DFT results

When the (010) facet of orthorhombic ordered Mg0.5Zn0.5S in Pmc2_1, orthorhombic (13.5 Å thick layer) is calculated with sX-LDA, the VBM depth below vacuum is 6.8 eV.

We ran DFT (PBEsol) on a 2D sheet of Pb2CdO2I2 and found that its VBM depth below vacuum is 5.6 eV.

We ran r2SCAN meta-GGA on the (010) facet of orthorhombic ordered PbSe0.6Te0.4 in Immm, orthorhombic (6.3 Å thick layer) and found that its VBM depth below vacuum is 4.5 eV.

When the (010) facet of monoclinic Cu2HgIn2S5 in Cm, monoclinic (7.9 Å thick layer) is calculated with r2SCAN meta-GGA, the VBM depth below vacuum is 5.2 eV.

When the (010) facet of monoclinic Ga2AlAsTe3 in Cm, monoclinic (6.1 Å thick layer) is calculated with HSE06 hybrid DFT, the VBM depth below vacuum is 5.0 eV.

We ran r2SCAN meta-GGA on the (010) surface of Ga3PAs2 in Cc (11.8 Å film) and found that its VBM depth below vacuum is 5.3 eV.

When the (11-20) facet of trigonal SrZn2F6 in P-31m, trigonal (10.6 Å thick layer) is calculated with BEEF-vdW, the VBM depth below vacuum is 8.1 eV.

When a 2D sheet of monoclinic Sc2Bi2Sb2Te9 in Cm, monoclinic (2-layer) is calculated with HSE06+D3(BJ), the VBM depth below vacuum is 5.3 eV.

We ran HSE06 hybrid DFT on the (100) facet of orthorhombic ordered GaAs0.5Sb0.5 in Pmn2_1, orthorhombic (4.2 Å thick layer) and found that its VBM depth below vacuum is 5.4 eV.

We ran r2SCAN meta-GGA on the (100) facet of tetragonal AgZnVO4 in I-4, tetragonal (10.1 Å thick layer) and found that its VBM depth below vacuum is 7.1 eV.

We ran HSE06 hybrid DFT on a (100)-oriented slab of HgTlCl (thickness ≈ 9 Å, indices referred to the ordered cell, F substituted for the outermost Cl) and found that its VBM depth below vacuum is 4.8 eV.

We ran HSE06 hybrid DFT on the (010) facet of monoclinic ordered InP0.5As0.5 in Cm, monoclinic (10.6 Å thick layer) and found that its VBM depth below vacuum is 5.4 eV.

When the (010) facet of monoclinic Bi3InS6 in P2_1/m, monoclinic (8.0 Å thick layer) is calculated with HSE06 hybrid DFT, the VBM depth below vacuum is 6.1 eV.

We ran HSEsol on the neutral Ga_In defect (next to 1 Ga, 2 Se and 1 Te) in a sheet of In2Ga4Te5Se (36 atoms/cell) (remark: doubtful) and found that its VBM depth below vacuum is 5.6 eV.

When the (100) facet of Ruddlesden-Popper Ba2ZrO4 (10.4 Å thick layer) is calculated with r2SCAN meta-GGA, the VBM depth below vacuum is 3.9 eV.

When the (010) facet of monoclinic InSeO3F in P2_1/m, monoclinic (10.2 Å thick layer) is calculated with r2SCAN meta-GGA, the VBM depth below vacuum is 7.3 eV.

When the (010) surface of Sc2Te3 in P21/m (10.1 Å film) is calculated with revTPSS, the VBM depth below vacuum is 5.3 eV.

We ran DFT (PBEsol) on the neutral V_S defect in a sheet of AlSCl (36 atoms/cell) (remark: doubtful) and found that its VBM depth below vacuum is 7.7 eV.

When the (100) surface of Cs2N3Br in P4/mbm (6.3 Å film) is calculated with HSE06 hybrid DFT, the VBM depth below vacuum is 5.8 eV.

We ran r2SCAN meta-GGA on the (101) surface of GdNbO4 in I41/a (9.4 Å film) and found that its VBM depth below vacuum is 5.7 eV.

We ran DFT-LDA on the (010) surface of RbK4F5 in C2/m (7.6 Å film) and found that its VBM depth below vacuum is 5.8 eV.

When a 2D sheet of orthorhombic ordered ZrS1.5Se0.5 in Pmn2_1, orthorhombic (2-layer) is calculated with HSE06+D3 (remark: doubtful), the VBM depth below vacuum is 6.7 eV. Experiment gives ZrS1.5Se0.5 (alloy, P-3m1) an ionisation energy of 6.74 eV ((001) face, photoemission threshold).

We ran DFT (PBEsol) on the (100) surface of KBiO2 in C2/c (15.9 Å film) and found that its VBM depth below vacuum is 5.3 eV.

We ran r²SCAN+D3(BJ) on the (110) facet of orthorhombic Cu2SnS3 in Cmc2_1, orthorhombic (11.4 Å thick layer) and found that its VBM depth below vacuum is 5.2 eV. When Cu2SnS3 (Cc) is measured, the ionisation energy is 5.18 eV (powder, photoemission yield spectroscopy).

When a 2D sheet of monoclinic ordered InSe0.75S0.25 in Pm, monoclinic (1-layer) is calculated with HISS (remark: doubtful), the VBM depth below vacuum is 6.9 eV.

We ran optB88-vdW on the (11-20) surface of Hf2CN4 in P-3m1 (8.8 Å film) and found that its VBM depth below vacuum is 5.2 eV.

We ran r²SCAN+SOC on the (101) facet of tetragonal MgZrN2 in I4_1/amd, tetragonal (4.0 Å thick layer) and found that its VBM depth below vacuum is 4.3 eV.

When the (110) facet of tetragonal KAgC2 in P4/mmm, tetragonal (14.9 Å thick layer) is calculated with WC, the VBM depth below vacuum is 5.3 eV.

When the (110) surface of La2Si2O7 in C2/m (17.0 Å film) is calculated with DFT (PBEsol), the VBM depth below vacuum is 5.5 eV.

When a 2D sheet of triclinic C3NH5Br in P-1, triclinic (1-layer) is calculated with HSE06+D3, the VBM depth below vacuum is 7.6 eV.

We ran r2SCAN meta-GGA on a sheet of InAsS3 and found that its VBM depth below vacuum is 6.0 eV.

When the (11-20) facet of rhombohedral CsReCl6 in R-3, rhombohedral (9.3 Å thick layer) is calculated with HSE12s (remark: doubtful: this k-mesh is coarse for a metal), the VBM depth below vacuum is 7.6 eV.